| Crystal | Symmetry | System | Functional | Remark | Result | expt. |
|---|---|---|---|---|---|---|
| TaNbN2 | Imm2, No. 44 | (001) in-plane biaxial strain of -1% | SCAN | - | average electron effective mass 0.44 m0 | - |
| K2NiH4 | I4/mmm, No. 139 | - | GGA-PBEsol | - | N(E) within ~0.2 eV of EF 0.187 states/eV per atom | - |
| Ti2Tl3 | Fdd2 | +2.4% shear strain between [001] and [010] | r²SCAN | - | mean distance to the closest neighbouring atom 2.914 Å; min. Tl–1NN distance 2.899 Å; longest center-to-vertex distance in the Tl coordination polyhedron 3.450 Å | - |
| C4H6N2Te2Ge | Pmmn, No. 59 | under 4 GPa pressure | rVV10 | without LO-TO splitting | highest optical phonon frequency at Γ 3083 cm-1 | - |
| CaAuBi | P4/nmm, No. 129 | - | PET-OMat-S (machine-learned potential) | - | C44 8.03 GPa; Poisson's ratio (Hill) 0.384; longitudinal sound velocity vl (polycrystalline) 2.433 km s⁻¹; vt (polycrystal) 1.058 km s⁻¹; elastic Debye temperature θD 117.0 K | - |
| ZrNbMn2 | I41/amd | spins alternating (110) planes | BEEF-vdW | - | net magnetic moment μ 0.0 μ_B/atom | - |
| C6Al2Cl10N2S4 | P-1, No. 2 | uniaxial strain ε = +2% along [001] | r2SCAN+D3(BJ) | - | energy relative to the unstrained structure 0.236 meV atom⁻¹; uniaxial stress (tension positive) 0.170 GPa | - |
| BaPb2Te3 | P-3m1 | +0.5% biaxial strain in the (0001) plane | r²SCAN | - | atomic volume 38 A^3/atom | - |
| Fe3Pd4Si | I4/mmm, No. 139 | - | r²SCAN | not the ground state; doubtful: the cells may be in different spin or electronic states, so their differences needn't come from the stated change | spin polarization around the Fermi energy 3.41 % | - |
| fluorite-type PtSn2 | - | (111) in-plane biaxial strain of +0.75% | HISS+SOC | - | N(E) within ~0.2 eV of EF 0.272 states/eV per atom; ⟨vF⟩ 9.505 10⁵ m/s; energy relative to the unstrained structure 1.313 meV atom⁻¹; mean in-plane normal stress in the tension-positive convention 1.233 GPa | - |
| ZrPtGe2 | P4/nmm, No. 129 | - | SCAN+rVV10 | - | ΔHf -0.8 eV atom⁻¹ | - |
| K2NiF4-type calcium orthosilicate | I4/mmm, No. 139 | under 16 GPa pressure | r²SCAN | - | atomic volume 10 A^3/atom | Ca2SiO4 (P21/c) at ambient pressure: volume = 12.38 Å³/atom (diffraction) |
| ScBiS3 | R3c, No. 161 | (0001) in-plane biaxial strain of -1% | B3LYP | - | computed band gap Eg 2.8 eV | - |
| CoV | Pm-3m, No. 221 | uniaxial strain ε = -0.5% along [110] | CHGNet 0.3.0 (machine-learned potential) | - | energy relative to the unstrained structure 0.075 meV atom⁻¹; uniaxial stress (tension positive) -0.322 GPa | - |
| MgBeZn4S6 | Cm, No. 8 | uniaxial strain ε = +1% along [100] | HSE | - | computed band gap Eg 3.8 eV | - |
| Co2PtPdSi2 | P-4m2, No. 115 | - | r²SCAN | - | atomic volume 14 A^3/atom | - |
| Sc2IrCo | P4/mmm, No. 123 | ordered, space group P4/mmm, 67% unlike pairs | GGA-PBEsol | - | atomic volume 16 A^3/atom | - |
| stannous sulfide | P21/m, No. 11 | (001) in-plane biaxial strain of -2% | rev-vdW-DF2 | - | energy relative to the unstrained structure 6.143 meV atom⁻¹; mean in-plane normal stress in the tension-positive convention -2.054 GPa | - |
| silicon(IV) fluoride | C2/c, No. 15 | - | HSE06+D3(BJ) | doubtful | hole conductivity effective mass (directional harmonic mean) 7.030 m0 | - |
| Y3PtCd2 | P-3m1, No. 164 | - | GGA-PBEsol | - | atomic volume 23 A^3/atom | - |
| ZrPdGa | P63/mmc, No. 194 | - | r²SCAN | - | ΔHf -0.8 eV atom⁻¹ | - |
| UPtIn | P-62m, No. 189 | under biaxial strain of +4.5% in the (10-10) plane, other dimensions fixed | GGA-PBEsol | - | mean distance to the closest neighbouring atom 2.900 Å; min. U–1NN distance 3.043 Å; longest center-to-vertex distance in the U coordination polyhedron 3.465 Å | - |
| Nb3Pb2 | P4/mbm | - | r²SCAN | - | ΔHf 0.4 eV atom⁻¹ | - |
| GaBiV2O8 | P-1, No. 2 | - | r²SCAN | - | ΔHf -2.2 eV atom⁻¹ | - |
| SnTaO3 | C2 | - | r2SCANh | doubtful | computed Eg^dir 0.446 eV | - |
| Na6PO5Br | F-43m, No. 216 | - | DD-RSH-CAM | - | computed band gap Eg 6.3 eV | - |
| YPS | Fd-3m, No. 227 | - | revTPSS | - | computed band gap Eg 5.0 eV | - |
| IrCo | Pm-3m, No. 221 | - | LDA | not the ground state | N(E) within ~0.2 eV of EF 2.066 states/eV per atom; ⟨vF⟩ 2.534 10⁵ m/s; spin polarization around the Fermi energy -36.39 %; max. atomic spin moment ms 1.079 Bohr magnetons | - |
| C18H10Cl2O2S2 | P21/c, No. 14 | - | HSE06+D3(BJ) | - | computed band gap Eg 1.9 eV | - |
| Pb2Zn3STe4 | R3m, No. 160 | - | MS2 | - | average electron effective mass 0.68 m0 | - |
| C38H40Cl6N6O2S2 | P-1 | at 2 GPa | rVV10 | - | atomic volume 10 A^3/atom | C38H40Cl6N6O2S2 (P-1) at ambient pressure: volume = 11.05 Å³/atom (173 K, diffraction) |
| Mg4Sn4Te3SSe4 | P1 | - | r²SCAN | - | mass density 5.126 g/cm3; mean distance to the closest neighbouring atom 2.738 Å; cell length a 7.643 Å; b-axis length 8.146 Å; unit-cell edge length c 8.154 Å; ⟨dNN⟩ (Sn site, 6-fold coordination) 3.155 Å | - |